K2Fe2O(C2O4)2Cl2·4H2O (Fdd2): theory against experiment

Volume. Calculations give 12.15 Å³/atom with r²SCAN+U+rVV10. In the lab it is 12.59 Å³/atom (100 K, diffraction).